Computed values

PBE0 run on CsGaAsH (#156) finished: calculated smallest direct gap = 2.305 eV
BEEF-vdW run on 2H-TaS2 (P63/mmc) finished: volume = 21.0 Å³/atom [experiment: volume = 19.18 Å³/atom (diffraction)]
PET-OMat-S (machine-learned potential) run on rock-salt AlP finished: formation energy = -0.34 eV per atom [experiment: AlP (F-43m): formation enthalpy = -0.8628 eV/atom (single crystal, 298 K)]
r2SCAN+D3(BJ)-ATM run on Ca6ZrSe8 (#225) finished: electron band mass = 0.68 m_0